{"compound": "orthorhombic BaO2", "space_group": "Pnma, No. 62", "method": "RPBE", "calculated energy gap [eV]": 3.68}
{"compound": "orthorhombic RuOsB4", "space_group": "Pmm2, No. 25", "method": "DFT-PBEsol", "first-shell Ru bond distance (max.) [Å]": 2.270}
{"compound": "orthorhombic AlIn2As2Sb", "space_group": "Imm2, No. 44", "method": "DFT-PBE", "remark": "doubtful: it includes the strain energy of another functional's geometry", "ΔH_f [eV atom⁻¹]": -0.22}
{"compound": "rhodochrosite (MnCO3)", "method": "LDA+U", "calculated E_g^dir [eV]": 3.802}
{"compound": "trigonal Al4Te2SeS", "space_group": "P3m1, No. 156", "method": "r²SCAN+D4", "average volume per atom [Å^3/atom]": 27.4}
{"compound": "orthorhombic MoTaTi2Si4", "space_group": "Pmm2, No. 25", "system": "biaxially strained by +0.75% in the (001) plane", "method": "WC", "density of states within about 0.2 eV of the Fermi energy [states/eV per atom]": 0.476}
{"compound": "cubic Zr2LaNaO6", "space_group": "Fm-3m, No. 225", "method": "TPSS", "remark": "doubtful", "conduction-band effective mass [m0]": 0.62}
{"compound": "Ti7CN6", "space_group": "R-3m", "system": "-3.6% uniaxial strain along [1-100]", "method": "PET-MAD-S 1.6 (machine-learned potential)", "average volume per atom [Å^3/atom]": 9.5}
{"compound": "PbAl2ZrO6", "space_group": "P4/mmm", "method": "TPSS", "conduction-band effective mass [m0]": 0.69}
{"compound": "Fe3ScC", "space_group": "Pm-3m", "system": "on the lattice of Fe3AlC", "method": "DFT-PBEsol", "bulk modulus K [GPa]": 297}
{"compound": "GaIn2AsSb2", "space_group": "P3m1", "method": "DFT-PBE", "remark": "without LO-TO splitting", "maximum zone-center phonon frequency (no LO-TO splitting) [cm^-1]": 200}
{"compound": "orthorhombic In2CuAgSe4", "space_group": "Ama2, No. 40", "method": "PBEsol+D3(BJ)", "remark": "doubtful: it includes the strain energy of another functional's geometry", "ΔH_f [eV atom⁻¹]": -0.23}
{"compound": "trigonal ordered Hf0.5Ti0.5N", "space_group": "P-3m1, No. 164", "method": "PET-OMat-S (machine-learned potential)", "frequency of the lowest Γ-point optical mode (negative values denote imaginary frequencies) [cm^-1]": 140.6}
{"compound": "tetragonal GaTlSb2", "space_group": "P4/mmm, No. 123", "system": "in the TlGaBi2 lattice", "method": "DFT-PBEsol", "mean NN distance [Å]": 3.333, "mean distance between the antimony site and the 12 closest atoms [Å]": 3.402}
{"compound": "orthorhombic TiSi", "space_group": "Cmmm, No. 65", "method": "optB88-vdW", "density of states within about 0.2 eV of the Fermi energy [states/eV per atom]": 0.592, "average band velocity magnitude at E_F [10⁵ m/s]": 4.177}
{"compound": "hexagonal NbLiF3", "space_group": "P6_3/mmc, No. 194", "method": "DFT-r2SCAN", "ΔH_f [eV atom⁻¹]": -2.21}
{"compound": "tetragonal Zn5Cu4Ni", "space_group": "P4/mmm, No. 123", "system": "biaxially strained by -1.6% in the (001) plane", "method": "DFT-PBE", "density of states within about 0.2 eV of the Fermi energy [states/eV per atom]": 0.329, "avg. in-plane stress (+ = tension) [GPa]": -0.315}
{"compound": "hcp Cd", "method": "DFT-PBEsol", "density of states within about 0.2 eV of the Fermi energy [states/eV per atom]": 0.221, "average band velocity magnitude at E_F [10⁵ m/s]": 14.20}
{"compound": "trigonal ZnCd2MgO4", "space_group": "P3m1, No. 156", "method": "MACE-MPA-0+D3(BJ) (machine-learned potential)", "average volume per atom [Å^3/atom]": 14.2}
{"compound": "cubic CrNa8As4", "space_group": "Fd-3m, No. 227", "method": "DFT-PBE", "ΔH_f [eV atom⁻¹]": -0.39}
{"compound": "orthorhombic ordered Hf0.5Ti0.5O2", "space_group": "Pmn2_1, No. 31", "method": "DFT (LDA)", "average volume per atom [Å^3/atom]": 18.1}
{"compound": "wurtzite CdO", "method": "DFT-PBE", "Hill-averaged shear modulus G_H [GPa]": 18.83, "Young's modulus (Voigt–Reuss–Hill average) [GPa]": 52.90, "energy difference ΔE vs. the rock salt (B1) structure [meV atom⁻¹]": 5.04, "ν_H": 0.404, "polycrystalline longitudinal sound velocity [km/s]": 4.338, "transverse wave speed c_T in a polycrystalline solid [km/s]": 1.738}
{"compound": "TiO2", "space_group": "I-42d", "system": "on the lattice of SnO2", "method": "r²SCAN+D3(BJ)-ATM", "remark": "without LO-TO splitting", "maximum zone-center phonon frequency (no LO-TO splitting) [cm^-1]": 986, "experiment": "unstrained TiO2 (P42/mnm): highest zone-centre phonon = 828 cm⁻¹ (300 K, polarised Raman)"}
{"compound": "CuAl2O2S2", "space_group": "Imma", "system": "+0.5% uniaxial strain along [010]", "method": "DFT-PBEsol", "average volume per atom [Å^3/atom]": 12.9}
{"compound": "cubic FeCo3", "space_group": "Pm-3m, No. 221", "method": "DFT-PBEsol", "magnetic moment per atom [Bohr magnetons per atom]": 1.82}
{"compound": "GeBiSbTe4", "system": "sheet, +1.5% uniaxial strain along the shortest lattice vector", "method": "DFT-r2SCAN", "remark": "doubtful", "ionization potential (IP) [eV]": 5.27}
{"compound": "cubic ZrBaO3", "space_group": "Pm-3m, No. 221", "system": "initial structure: P4mm", "method": "DFT-PBEsol", "average volume per atom [Å^3/atom]": 14.6, "experiment": "volume = 14.73 Å³/atom (diffraction)"}
{"compound": "Al6C3As2", "space_group": "R-3m", "method": "MACE-MPA-0 (machine-learned potential)", "average volume per atom [Å^3/atom]": 15.0}
{"compound": "Ti4Ni4Si7", "space_group": "I4/mmm", "method": "DFT-PBE", "magnetic moment per atom [Bohr magnetons per atom]": 0.00}
{"compound": "tetragonal RuTiSr2O6", "space_group": "P4/mmm, No. 123", "system": "at p = 6 GPa", "method": "DFT-r2SCAN", "remark": "doubtful", "degree of spin polarisation around E_F [%]": -84.12, "highest spin moment of any atom [μB]": 1.088}
{"compound": "trigonal ordered In0.5Ga0.5N", "space_group": "P3m1, No. 156", "system": "under uniaxial strain of +1.5% in the [1-100] direction", "method": "revPBE+D3(BJ)", "calculated E_g^dir [eV]": 0.345, "experiment": "In0.5Ga0.5N (alloy, wurtzite, P63mc): band gap = 1.75 eV (film, 295 K, optical absorption)"}
{"compound": "RhCo2CuAl2", "space_group": "P-4m2", "method": "PET-OMat-S (machine-learned potential)", "average volume per atom [Å^3/atom]": 15.4}